Calculated properties

crystal, symmetry, case, functional, remark, top optical phonon [cm⁻¹], measured
Ga6P3AsSb2, #156, -, r2SCAN meta-GGA, without LO-TO splitting, 366, -
CaRh2O6, P-31m, -, MACE-MPA-0 (machine-learned potential), without LO-TO splitting, 572, -
Sr2AlNbO6, #87, -, DFT (PBEsol), without LO-TO splitting, 835, -
NbPtMo2Se8, Pmm2, -, r2SCAN+D3(BJ), without LO-TO splitting, 314, -
Ge2N2O, #36, "+3% strain along the [010] axis, no transverse cell relaxation", DFT (PBEsol), without LO-TO splitting, 877, -
hcp Co, P63/mmc, "+2% uniaxial strain along [1-100], other dimensions held", HSE06 hybrid DFT, doubtful: it relaxed to a cell whose proportions differ from the given one's by over 8%; without LO-TO splitting, 271, -
Ti2Nb2CN3, #99, -, PET-OMAD-S (machine-learned potential), without LO-TO splitting, 631, -
TiNbTa4, F-43m, on the lattice of TiNbCr4, r2SCAN meta-GGA, without LO-TO splitting, 435, -
ordered In0.8Ga0.2As, #44, "-3% strain along the [100] axis, no transverse cell relaxation", r2SCAN meta-GGA, without LO-TO splitting, 254, "unstrained In0.8Ga0.2As (alloy, F-43m): highest zone-centre phonon 250 cm⁻¹ (far-infrared reflectivity)"
Ca2Pb3O8, #12, at 15 GPa, r2SCAN meta-GGA, without LO-TO splitting, 629, -
TiTaCu, #129, -, PET-OMat-S (machine-learned potential), without LO-TO splitting, 245, -
CdAl4As4S, #160, (0001) in-plane biaxial strain of -0.75%, r2SCAN meta-GGA, without LO-TO splitting, 461, -
BaMg2Au, #63, -, DFT (PBEsol), without LO-TO splitting, 229, -
ordered Si0.3Ge0.7, #160, -, PET-OMAD-S (machine-learned potential), without LO-TO splitting, 466, -
ordered Mg0.5Hg0.5Se, #122, [001] axis strained uniaxially by -2%, DFT-LDA, without LO-TO splitting, 301, -
wurtzite Si0.5Ge0.5, #186, at 2 GPa, WC, without LO-TO splitting, 417, "Si0.5Ge0.5 (diamond-type random alloy, Fd-3m): highest zone-centre phonon 490 cm⁻¹ (film, 300 K, Raman scattering)"
YNbO4, #63, -, r2SCAN+D3(BJ), without LO-TO splitting, 892, "YNbO4 (M fergusonite (monoclinic), C2/c): highest zone-centre phonon 815 cm⁻¹ (powder, Raman-active modes only, Raman spectroscopy)"
LaScGa2, P4/mmm, +0.5% uniaxial strain along [001], HISS, without LO-TO splitting, 208, -
MoPt2-type CrNi2, -, -, DFT (PBEsol), without LO-TO splitting, 288, -
Tl3BiSe3, #160, -, DFT (PBEsol), without LO-TO splitting, 164, -
VAu, P4/nmm, at 4 GPa, r2SCAN meta-GGA, without LO-TO splitting, 294, -
LaAg2Ga2, #139, -, DFT (PBEsol), without LO-TO splitting, 226, -
delafossite AgAlO2, R-3m, -, r2SCAN meta-GGA, without LO-TO splitting, 713, "highest zone-centre phonon 711 cm⁻¹ (3-layer polytype, powder, Raman)"
GeSi2N4, #227, -, r2SCAN meta-GGA, without LO-TO splitting, 955, -